Benchmark for Ca3GeN (Pm-3m)

Lattice constant a: experiment: 4.757 Å (cubic antiperovskite) | calculated: GGA-PBEsol 4.755 Å; r²SCAN 4.791 Å; GGA-PBE 4.823 Å
Volume: experiment: 21.53 Å³/atom (diffraction) | calculated: LAK 22.47 Å³/atom; PET-OMAD-S (machine-learned potential) 21.47 Å³/atom; GGA-PBE 22.36 Å³/atom; vdW-DF-C09 21.56 Å³/atom; r²SCANh 22.01 Å³/atom; MS2 21.82 Å³/atom; r²SCAN+rVV10 21.82 Å³/atom; SevenNet-0 (machine-learned potential) 22.57 Å³/atom; r²SCAN 22.01 Å³/atom; PW91 22.36 Å³/atom; PET-OMat-S (machine-learned potential) 22.43 Å³/atom; SevenNet-l3i5 (machine-learned potential) 22.47 Å³/atom; LDA 20.66 Å³/atom; GGA-PBEsol 21.51 Å³/atom